First-principles data

Crystal; Symmetry; Case; Method; Result; observed
Mg3LaSb3; R-3; -; r2SCAN+rVV10; magnetic moment per atom 0.00 μB/atom; -
Th2HgN2S2; C2/m; -; HSE06; calculated energy band gap 2.37 eV; -
Ga2RhRuY2; Pmn2_1; -; PBE; calculated energy band gap 0.00 eV; -
SnF4; I4_122; -; PBE; "mass per unit volume 2.36 g/cc; formation energy ΔEcp relative to the most competing phases 33 meV per atom; E_coh 3.88 eV atom⁻¹"; SnF4 (I4/mmm): density 4.75 g/cm³, cohesive energy 3.69 eV per atom (heats of formation)
BiFeO3; P4mm; -; r2SCAN+U; "max. atomic moment 3.73 Bohr magnetons; magnetic polarization J 0.00 T; FM stabilisation energy against the most favourable competing order -139 meV per magnetic atom"; BiFeO3 (R3c): ordered moment 3.75 μB (for Fe), saturation magnetisation 0.0013 T (298 K, approximate, epitaxial film of an antiferromagnet)
zircon-type VBiO4; -; -; PBE; heat of formation -1.98 eV atom⁻¹; -
Na3CuP2O8; C2/m; -; r²SCAN; "max. atomic moment 1.04 Bohr magnetons; magnetic polarization J 0.00 T; FM stabilisation energy against the most favourable competing order -15 meV per magnetic atom"; -
Heusler Ni2MgSb; -; -; r2SCAN+rVV10; mean atomic volume 14.1 Å^3/atom; volume 13.84 Å³/atom (diffraction)
Sn2InKSe6; P1; -; HSE06; calculated minimum direct band gap 2.18 eV; -
Sn2PdBaSb; I4mm; -; r²SCAN; "mass per unit volume 7.26 g/cc; formation energy ΔEcp relative to the most competing phases 1 meV per atom; E_coh 3.75 eV atom⁻¹; total density of states (TDOS) at EF 0.20 per eV per atom"; -
Bi9O8Cl11; P-1; without spin polarization; r2SCAN+rVV10; calculated minimum direct band gap 3.11 eV; -
K2SnO2F2; I4/mmm; -; HSE06; calculated minimum direct band gap 4.12 eV; -
RbCr2F6; C2; -; r²SCAN; calculated energy band gap 0.42 eV; -
RuCrFe2O6; R3; -; r2SCAN+U; "mass per unit volume 5.86 g/cc; formation energy ΔEcp relative to the most competing phases 73 meV per atom"; -
NeCoF3; P4/mbm; -; r2SCAN+U; "max. atomic moment 3.09 Bohr magnetons; magnetic polarization J 0.00 T; FM stabilisation energy against the most favourable competing order -206 meV per magnetic atom"; -
Fe3VO6; Pna21; -; r2SCAN+U; calculated energy band gap 0.67 eV; -
Au2CuPtCr4; P4/mmm; -; PBE; "mass per unit volume 12.10 g/cc; formation energy ΔEcp relative to the most competing phases 92 meV per atom; E_coh 3.96 eV atom⁻¹; total density of states (TDOS) at EF 0.48 per eV per atom"; -
Fe3B7O13I; R3c; -; r2SCAN+U; "shear modulus 88.7 GPa; Young's modulus 222 GPa"; -
C15 LaRh2; Fd-3m; -; r²SCAN; mean atomic volume 18.7 Å^3/atom; volume 18.49 Å³/atom (diffraction)
Co2O(SO4); I41/amd; -; r2SCAN+rVV10; max. atomic moment 2.52 Bohr magnetons; -
NaVW2O8; P1; -; r2SCAN+U; mean atomic volume 11.5 Å^3/atom; -
vulcanite CuTe; Pmmn; -; HSE06; mass per unit volume 6.50 g/cc; density 7.09 g/cm³ (orthorhombic, 298 K)
CsLuSiS4; C2/m; -; HSEsol; mean atomic volume 27.7 Å^3/atom; -
VSbO4; Cmmm; -; r²SCAN; magnetic moment per atom 0.00 μB/atom; -